DFT results

formula & symmetry & case & method & remark & result & experiment \\
\hline
GeSc$_2$Se$_2$Te$_2$ & R3m, no. 160 & at 2 GPa & PBE+D3(BJ) & - & a 3.689 Å; lattice parameter c 44.58 Å; D$_{calc}$ 5.458 g/cm3; ⟨d$_{NN}$⟩ 2.668 Å; minimum first-shell distance around Ge 2.580 Å; largest Ge–ligand distance in the first coordination shell 2.825 Å & - \\
WNi$_2$Al & Fm-3m, no. 225 & at 4 GPa & AM05 & - & density of states N(E) averaged over approximately E$_F$ ± 0.2 eV 0.639 states/eV per atom & - \\
Li4PbSe2I2 & P4/mmm & - & PBEsol & doubtful & one-third of the trace of the high-frequency dielectric tensor 6.139; mean long-wavelength refractive index 2.478 & - \\
HfZrTi$_2$O$_8$ & P2, no. 3 & - & r2SCAN0 & - & calculated smallest direct gap 5.522 eV & - \\
Ca2CuO2Cl2 & I4/mmm & - & rev-vdW-DF2 & - & density of states N(E) averaged over approximately E$_F$ ± 0.2 eV 0.124 states/eV per atom & - \\
ordered Zr$_{0.5}$Ti$_{0.5}$Si & Pmm2, no. 25 & at 5 GPa & LDA & - & density of states N(E) averaged over approximately E$_F$ ± 0.2 eV 0.490 states/eV per atom; Fermi velocity averaged over the Fermi surface 4.978 10⁵ m/s & - \\
In & Im-3m & - & vdW-DF-cx & - & cell volume per atom 26.2 A^3/atom & In (I4/mmm): volume = 26.14 Å³/atom (diffraction) \\
RuPt & P4/mmm, no. 123 & +1.6% biaxial strain in the (001) plane & r2SCAN & without LO-TO splitting & highest-frequency Γ mode without LO–TO splitting 198 cm⁻¹ & - \\
AlB2N3 & Fmm2 & - & HSE06@PBE & - & calculated smallest direct gap 3.756 eV & - \\
KLaSn$_2$O$_6$ & Pmm2, no. 25 & - & PBE & - & cell volume per atom 13.9 A^3/atom & - \\
TiRuTe & F-43m, no. 216 & - & PBE & - & bulk modulus B$_0$ 146 GPa & - \\
ordered Sn$_{0.125}$Ge$_{0.875}$ & Cm, no. 8 & - & PBE & - & density of states N(E) averaged over approximately E$_F$ ± 0.2 eV 0.047 states/eV per atom & - \\
NaCl-type HgS & - & - & r2SCAN+D4 & - & calculated band gap E$_g$ 0.00 eV & HgS (P3121): band gap = 2.0 eV (red form) \\
Ba$_2$ZrTiO$_6$ & P4/mmm, no. 123 & -2% biaxial strain in the (110) plane & PBEsol & - & strain energy 13.50 meV atom⁻¹; mean in-plane stress σ$_∥$ (positive = tensile) -8.010 GPa & - \\
ordered In$_{0.5}$Sc$_{0.5}$N & P-4m2, no. 115 & - & PBEsol & - & a 3.495 Å; lattice parameter c 4.833 Å; D$_{calc}$ 5.282 g/cm3; ⟨d$_{NN}$⟩ 2.107 Å & - \\
B2 CoGa & - & -4.5% biaxial strain in the (001) plane, other dimensions held & PBEsol & - & calculated band gap E$_g$ 0.00 eV & - \\